## Ta2VRh3Ni6 (C2/m)
PET-OMat-S (machine-learned potential) results
atomic volume: 12.8 Å^3/atom

## La4SbAs2Te (P2/m), Se(Te) defect, 1/4 substitution
SCAN+rVV10 results
remark: doubtful: it includes the strain energy of another functional's geometry
ΔE_sub: -0.80 eV

## Ti4MoRh3 (P4/mmm)
r²SCAN results
atomic volume: 15.0 Å^3/atom

## Ni2CuAl4 (R3m), V(Al)^× defect (site 1 of 4), 28-atom host supercell
r²SCAN results
near-Fermi-level density of states (DOS, window half-width ≈ 0.4 eV): 0.490 states/eV per atom

## ZrPd6In (P4/mmm), Sc(Zr) defect, 1/4 substitution
r²SCAN results
a-axis length: 4.001 angstrom
c lattice constant: 8.010 angstrom
average nearest-neighbor distance at the 12-coordinate dopant site: 2.821 angstrom
ΔV_atom/V_atom: -0.200 %

## UBi2 (P4/nmm)
HSE12 results
remark: not the ground state
theoretical energy band gap: 0.00 eV
measured: band gap = 0 eV (a metal, no gap)

## Ti3Zn2N (P4_132)
r²SCAN results
a-axis length: 6.811 angstrom

## Sr2HfPt4Ge3 (C222), Au(Pt) defect (site 1 of 3), 1/12 substitution
r²SCAN results
ΔE_sub: 0.81 eV